First-principles data

Li2LuBiS4 (#12) / HSE06@PBE / calculated lowest direct bandgap 3.123 eV
Hf3Si3N8 (Pm) / PET-OMat-S (machine-learned potential) (remark: without LO-TO splitting) / highest phonon wavenumber at q = 0 (without LO–TO splitting) 948 1/cm
sc As / DFT (PBEsol) / mean atomic volume 19 Å^3/atom; vs experimental value: As (R-3m): volume 21.30 Å³/atom (4 K, diffraction)
MgZnTe2 (P-4m2), on the lattice of CdZnTe2 / DFT (PBEsol) / mean nearest-neighbor separation 2.682 Å / mean Mg-site bond distance (CN = 4) 2.776 Å